Calculated properties

Formula	Space group	System	Method	Remark	Result	observed
InGaTe$_3$	P6$_3$/mmc	-	r²SCAN	-	heat of formation -0.2 eV/atom	-
Ni$_3$Au$_3$Sn$_2$	R-3m	+1.5% equibiaxial strain in (11-20)	optB86b-vdW	-	density of states N(E) averaged over approximately E$_F$ ± 0.2 eV 0.461 states/eV per atom	-
Ba2FeTaO6	P4/mmm	-	GGA-PBEsol	-	lattice constant a 3.987 Å; cell parameter along the c axis 8.314 Å; mass per unit volume 7.631 g cm⁻³; avg. NN distance r$_{NN}$ 2.136 Å	-
BiVTe4	P-6m2	-	GGA-PBEsol	-	density of states N(E) averaged over approximately E$_F$ ± 0.2 eV 0.623 states/eV per atom; spin polarisation of the electronic states near the Fermi level -23.90 %; largest local magnetic moment (spin contribution) 0.732 μB	-
CuPt-ordered InGaSb2	R3m	-	WC	-	mean atomic volume 32 Å³/atom	-
ilmenite LiNbO$_3$	-	-	DFT-LDA	-	total energy with respect to the R-3c structure 17.26 meV per atom	-
Li$_2$SrGeS$_4$	I-42m	+1.6% equibiaxial strain in (001)	PET-MAD-S 1.6 (machine-learned potential)	-	strain-induced change in total energy 2.666 meV per atom; average of the two in-plane principal stresses (tension taken as positive) 1.257 GPa	-
chalcopyrite AgInSe2	I-42d	+2% biaxial strain in the (001) plane, other dimensions held	PET-OMat-S (machine-learned potential)	without LO-TO splitting	highest-frequency Γ mode without LO–TO splitting 181 cm^-1	unstrained AgInSe2 (I-42d): highest zone-centre phonon = 219 cm⁻¹ (single crystal, polarised far-infrared reflectivity at room temperature)
monoclinic CoSb2	P21/c	+2% biaxial strain in the (001) plane	PET-OMat-S (machine-learned potential)	-	strain-induced change in total energy 9.653 meV per atom; average of the two in-plane principal stresses (tension taken as positive) 3.652 GPa	-
rutile (TiO$_2$)	-	-2% equibiaxial strain in (001)	Buckingham (force field)	without LO-TO splitting	highest-frequency Γ mode without LO–TO splitting 931 cm^-1	unstrained TiO2 (rutile, P42/mnm): highest zone-centre phonon = 826 cm⁻¹ (B2g, highest Raman-active mode)
thiospinel NiCo$_2$S$_4$	-	-	r²SCAN	-	heat of formation -0.6 eV/atom	-
Zr4Al3	P6/mmm	+2.4% biaxial strain in the (0001) plane, other dimensions held	PW91	-	density of states N(E) averaged over approximately E$_F$ ± 0.2 eV 0.516 states/eV per atom	-
HTT La$_2$NiO$_4$	-	-	MACE-MPA-0 (machine-learned potential)	-	mean atomic volume 15 Å³/atom	volume = 13.61 Å³/atom (diffraction)
NaHS	P21/m	+3.6% shear strain between [001] and [010]	PET-MAD-S 1.6+D3(BJ) (machine-learned potential)	without LO-TO splitting	highest-frequency Γ mode without LO–TO splitting 2619 cm^-1	-
WMoB$_4$	P-3m1	-1.2% equibiaxial strain in (0001)	GGA-PBEsol	-	density of states N(E) averaged over approximately E$_F$ ± 0.4 eV 0.289 states/eV per atom; strain-induced change in total energy 5.768 meV per atom; average of the two in-plane principal stresses (tension taken as positive) -8.458 GPa	-
HfTiRu$_2$O$_8$	P2/m	+1.2% uniaxial deformation along [100]	GGA-PBEsol	-	strain-induced change in total energy 0.525 meV per atom; stress along the uniaxial loading direction (positive for tension) 1.447 GPa	-